Calculated properties

Pb3SnS8 in R-3 | DFT-PBEsol (remark: doubtful: the cell and its end members may not have kept one structure) | energy of mixing from PbS2 and SnS2 in the Pa-3 structure: -0.788 meV/atom
MgSc2C in R-3m | MACE-MPA-0 (machine-learned potential) | lowest optical phonon at the zone centre (negative if imaginary): 94.68 cm⁻¹
monoclinic copper germanium sulfide | M06-2X | computed smallest direct gap: 4.205 eV [lab value: band gap 1.59 eV (exciton photoluminescence)]
A15 Nb3Pt in Pm-3n | vdW-DF3-opt1 | density of states within about 0.4 eV of the Fermi level: 1.114 states/eV per atom
HgCd2ZnS4 in P-42m | DFT (LDA) | volume: 22.9 Å³ per atom
SnTi2 in I4/mmm, shear strain of +1.2% between the [001] and [100] directions | WC | density of states within about 0.2 eV of the Fermi level: 1.093 states/eV per atom | mean Fermi velocity: 1.859 10⁵ m/s
Zr2CdN in R3m | DFT-HSE06 (remark: doubtful: it includes the strain energy of another functional's geometry) | energy of formation: -1.03 eV per atom
CdPb4S4Se in R3m | DFT-HSE06 | volume: 25.8 Å³ per atom